DFT results

1. alpha-WB in I41/amd, -1.5% uniaxial strain along [001]: DFT (r2SCAN) V/N 10.3 Å³ per atom [lab value: unstrained WB (I41/amd): volume 10.27 Å³/atom (diffraction)]
2. TiNbRu$_2$ in P4/mmm, -2.25% uniaxial strain along [110]: DFT-PBEsol V/N 14.6 Å³ per atom
3. MoTiSr<sub>2</sub>O<sub>6</sub> in #87, -1.5% strain applied along the [100] axis: CHGNet 0.3.0 (machine-learned potential) V/N 12.8 Å³ per atom
4. ordered PbSe$_{0.6}$Te$_{0.4}$ in C2/m, +1% biaxial strain in the (001) plane: DFT-PBEsol V/N 30.7 Å³ per atom
5. 1T-platinum diselenide in P$\bar{3}$m1: PBE+D3(BJ) V/N 19.8 Å³ per atom [lab value: volume 20.18 Å³/atom (diffraction)]
6. CdHg3Se4 in P-43m, -0.5% biaxial strain in the (001) plane: DFT (r2SCAN) V/N 29.4 Å³ per atom
7. AlB$_2$As$_3$ in P$\bar{3}$m1: DFT (LDA) V/N 16.3 Å³ per atom
8. TiTaNbC$_3$ in P3m1: PET-OMat-S (machine-learned potential) V/N 11.0 Å³ per atom
9. cubic CsTlCl3 in Fm-3m: DFT (LDA) V/N 31.6 Å³ per atom
10. ScTe in P63/mmc: DFT (r2SCAN) V/N 25.5 Å³ per atom [lab value: volume 24.71 Å³/atom (293 K, diffraction)]
11. Ga$_2$AlAs$_3$ in P3m1, +1.6% biaxial strain in the (0001) plane: DFT (r2SCAN) V/N 23.4 Å³ per atom
12. CsCu$_2$Cl$_3$ in Cmcm: DFT-PBEsol V/N 25.5 Å³ per atom [lab value: volume 26.32 Å³/atom (diffraction)]
13. RbAlO$_2$ (rubidium aluminate) in Fd$\bar{3}$m: CHGNet 0.3.0 (machine-learned potential) V/N 16.6 Å³ per atom [lab value: volume 15.47 Å³/atom (diffraction)]
14. rock-salt AlP in Fm-3m: DFT-PBE V/N 16.4 Å³ per atom
15. NaCrSe$_2$ in R$\bar{3}$m: DFT-PBE V/N 21.1 Å³ per atom [lab value: volume 20.50 Å³/atom (300 K, diffraction)]
16. LiBS$_2$ (lithium metathioborate) in I$\bar{4}$2d: PET-OMat-S+D3(BJ) (machine-learned potential) V/N 14.2 Å³ per atom
17. low cristobalite (silica): PET-MAD-S 1.6 (machine-learned potential) V/N 14.4 Å³ per atom [lab value: volume 14.27 Å³/atom (296 K, diffraction)]
18. SnS (tin monosulfide) in F$\bar{4}$3m: vdW-DF2 V/N 37.8 Å³ per atom [lab value: SnS (Pnma): volume 24.19 Å³/atom (diffraction)]
19. L12 MnPt$_3$: DFT (LDA) V/N 14.1 Å³ per atom [lab value: volume 14.80 Å³/atom (diffraction)]
20. MnFePtNi9 in Amm2: PET-OMat-S (machine-learned potential) V/N 11.5 Å³ per atom
21. CGeSi$_4$ in Imm2: GFN1-xTB (tight binding) V/N 18.1 Å³ per atom
22. delafossite AgTaN$_2$, -0.5% biaxial strain in the (11-20) plane: DFT (r2SCAN) V/N 13.4 Å³ per atom
23. GaInNAs in R3m, at 1 GPa: r2SCAN+rVV10 V/N 17.7 Å³ per atom
24. Rb$_2$AgInBr$_6$ in Fm$\bar{3}$m, +1.2% biaxial strain in the (001) plane: PET-OMat-S (machine-learned potential) V/N 34.9 Å³ per atom
25. hexagonal WO3 in P6/mmm: CHGNet 0.3.0 (machine-learned potential) V/N 15.7 Å³ per atom [lab value: volume 14.99 Å³/atom (diffraction)]
26. As$_3$Sb in Pm: PBEsol+D3(BJ) V/N 22.5 Å³ per atom
27. SrSn$_2$As$_2$ in R$\bar{3}$m, +0.8% biaxial strain in the (0001) plane: DFT-PBEsol V/N 27.4 Å³ per atom [lab value: unstrained SrSn2As2 (R-3m): volume 27.27 Å³/atom (diffraction)]
28. In$_4$B$_2$P$_5$As in Pm: PET-OMAD-S (machine-learned potential) V/N 20.3 Å³ per atom
29. HfSi4C5 in R3m: DFT-PBE V/N 11.6 Å³ per atom
30. Co$_2$Cu$_2$Al in Imm2, -1.5% uniaxial strain along [100]: DFT-PBEsol V/N 11.3 Å³ per atom
31. TiS (titanium monosulfide) in P6$_3$/mmc: LAK V/N 15.3 Å³ per atom [lab value: volume 15.18 Å³/atom (diffraction)]
32. ScBP$_2$ in P$\bar{3}$m1: DFT-PBEsol V/N 14.7 Å³ per atom